Calculated properties

1. orthorhombic BCoNi in Ima2, #46, -0.5% biaxial strain in the (001) plane: MACE-MPA-0 (machine-learned potential) cell volume per atom 8.7 Å3/atom
2. monoclinic GeO8Si3 in C2/m, #12, +2.4% biaxial strain in the (001) plane: PBEsol cell volume per atom 8.5 Å3/atom
3. trigonal CrHf4N6Nb in P-3m1, #164, +1.2% uniaxial strain along [0001]: PBEsol cell volume per atom 10.7 Å3/atom
4. NaV11O17 in Cm: PBE+U cell volume per atom 13.3 Å3/atom
5. BaZnCO3F2 in P63/m, +1.5% biaxial strain in the (10-10) plane: PET-OMat-S (machine-learned potential) cell volume per atom 13.5 Å3/atom [measured: unstrained BaZnCO3F2 (P63/m): volume 12.56 Å³/atom (diffraction)]
6. trigonal Mo2SSe3 in P-3m1, #164, P-3m1 order with 20% unlike pairs: PET-OMAD-S+D3(BJ) (machine-learned potential) cell volume per atom 18.0 Å3/atom
7. tetragonal Ga4InP5 in I-4m2, #119: PBE+D3 cell volume per atom 21.7 Å3/atom
8. SnWSe5 in I4mm: PET-OMat-S (machine-learned potential) cell volume per atom 48.1 Å3/atom